Calculated properties

* CuSbF6 in P3m1, no. 156: r²SCAN+D3(BJ) net spin moment 0.08 Bohr magnetons per atom
* FeRuBi2O6 in Cm, no. 8: HSEsol net spin moment 0.60 Bohr magnetons per atom
* Ni3PdFe3Co in Imm2, no. 44: GGA-PBEsol net spin moment 1.52 Bohr magnetons per atom
* In2HoO4Cl in P4/mmm, no. 123, constrained to the HoBi2O4Cl lattice: r²SCAN net spin moment 0.50 Bohr magnetons per atom
* 1:2 ordered perovskite Nb2NiBa3O9, under uniaxial strain of -1.5% in the [11-20] direction: BEEF-vdW net spin moment 0.13 Bohr magnetons per atom [lab value: unstrained Nb2NiBa3O9 (P-3m1): saturation moment per atom 0.1467 μB (polycrystal, in a saturating field, 1.4 K, high-field DC magnetization)]
* Ti2VSi2C5 in P3m1, no. 156: SOGGA11 net spin moment 0.00 Bohr magnetons per atom
* Mo3S2Te4 in P3m1, no. 156, constrained to the Sn3S2Te4 lattice: TM net spin moment 0.67 Bohr magnetons per atom
* Al3Cu8CoTi4 in P4/mmm, no. 123, at 16 gigapascals: optB88-vdW net spin moment 0.19 Bohr magnetons per atom
* MnHf6AsP in P-6, no. 174, ferromagnetic: GGA-PBEsol (remark: doubtful) net spin moment 0.12 Bohr magnetons per atom
* NbSnVS6 in Cm, no. 8: r²SCAN+D3(BJ) net spin moment 0.22 Bohr magnetons per atom
* C4H12CuN2O4 in P21/c: rVV10 net spin moment 0.04 Bohr magnetons per atom
* Ni7PdPtMn3 in Pmmm, no. 47, at 1.5 gigapascals: LDA+SOC net spin moment 1.06 Bohr magnetons per atom